First-principles data

With r2SCAN, we obtain for rhombohedral Ag2La4MgZn (R-3m) (uniaxial strain ε = +0.5% along [0001]) a V/N of 28.4 Å3/atom. With HSE06, we obtain for tetragonal Bi2Eu2OYb2 (I4/mmm) (remark: 4f moments left out) a magnetic moment per atom of 2.00 μB/atom. With SevenNet-0+D3(BJ) (machine-learned potential), we obtain for monoclinic C2H4O2SSe (Pc) (uniaxial strain ε = -2% along [010]) a V/N of 11.9 Å3/atom. When unstrained C2H4O2SSe (Pc) is measured, the volume is 11.87 Å³/atom (173 K, diffraction). With OFR2, we obtain for HfZrI4Cl2 (C2) (-2% biaxial strain in the (001) plane) (remark: doubtful) a density of states within about 0.2 eV of the Fermi energy of 0.437 states/eV per atom.